Computed values

InAlP2 (space group P-4m2); GFN1-xTB (tight binding); mean atomic volume: 24 Å^3/atom
Pb2HfZrO6 (space group P4/mmm), at 3 GPa; GGA-PBEsol; mean atomic volume: 14 Å^3/atom
TaVC (space group P3m1); vdW-DF-C09; mean atomic volume: 12 Å^3/atom
Cu3Au-type NbIr3; RPBE; mean atomic volume: 15 Å^3/atom [experimental value: volume 14.72 Å³/atom (diffraction)]
Ca3GeS (space group Imma); MACE-MPA-0 (machine-learned potential); mean atomic volume: 29 Å^3/atom
LuF3 (space group P-3m1); PBEsol+D3(BJ); mean atomic volume: 14 Å^3/atom
Ba3ZrTi2O9 (space group Cmm2); GGA-PBEsol; mean atomic volume: 13 Å^3/atom
Zn4Bi2S (space group P4/mmm); LDA; mean atomic volume: 23 Å^3/atom